DFT results

tetragonal Ba3Cu2O6 (space group I4/mmm) was studied in HSE06, where its computed bandgap energy equals 0.85 eV.
Within HSE06, Nb3WSe8 (space group Cm) is found to have a computed bandgap energy of 0.24 eV.
orthorhombic B3N3H6Cl6 (space group Pnma) was studied in HSE06, where its computed bandgap energy equals 7.39 eV.
SrLa2Mn3O9 (space group P-3m1) was studied in HSE06, where its computed bandgap energy equals 0.00 eV.
Eu3Lu2Sb3O14 (space group R-3m) was studied in HSE06, where its computed bandgap energy equals 0.00 eV.
Experiment gives SrSiN2 (P21/c) an optical gap of 4.2 eV (roughly, at an unstated temperature). orthorhombic SrSiN2 (space group Pna21) was studied in HSE06, where its computed bandgap energy equals 4.33 eV.
Within HSE06, tetragonal Eu3Ta2N6 (space group I4/mmm) is found to have a computed bandgap energy of 0.00 eV.
rhombohedral MgAu12Al6 (space group R-3) was studied in r²SCAN, where its computed bandgap energy equals 0.00 eV.
Within HSE06, Fr3Ce(PO4)2 (space group P-3m1) is found to have a computed bandgap energy of 4.13 eV.
Within HSE06, triclinic ZnVSF5 (space group P-1) is found to have a computed bandgap energy of 1.76 eV.
monoclinic K3PrHo2Te6 (space group C2/m) was studied in HSE06 (remark: 4f levels left out), where its computed bandgap energy equals 1.90 eV.
Within r2SCAN+rVV10, C24H8 (space group Cmc21) is found to have a computed bandgap energy of 1.12 eV.
trigonal Tl4As2O7 (space group P-3m1) was studied in HSE06, where its computed bandgap energy equals 3.36 eV.
Within HSE06, cubic Mg31NiO32 (space group Pm-3m) is found to have a computed bandgap energy of 5.72 eV.
monoclinic Ni2CrSe6 (space group C2/m) was studied in HSE06, where its computed bandgap energy equals 0.00 eV.
Within HSE06, RbInGa2Br8 (space group P-3) is found to have a computed bandgap energy of 3.60 eV.
orthorhombic Y3Ir2Si3 (space group Cmcm) was studied in r²SCAN, where its computed bandgap energy equals 0.00 eV.
Within HSE06, β-Ca(BH4)2 (space group P42/m) is found to have a computed bandgap energy of 6.57 eV.
Within HSE06, cubic Rb2NaCuCl6 (space group Fm-3m) is found to have a computed bandgap energy of 1.42 eV.
triclinic C12H12CdI2N6 (space group P-1) was studied in HSE06, where its computed bandgap energy equals 2.33 eV.
monoclinic Ba5CaTe6 (space group C2/m) was studied in HSE06, where its computed bandgap energy equals 2.27 eV.
Within HSE06, monoclinic KTlAs2 (space group Pm) is found to have a computed bandgap energy of 0.00 eV.
Within HSE06, Y2ReO5 (space group I4/m) is found to have a computed bandgap energy of 2.02 eV.
riotintoite (Al(SO4)(OH)·3H2O) was studied in HSE06, where its computed bandgap energy equals 7.65 eV.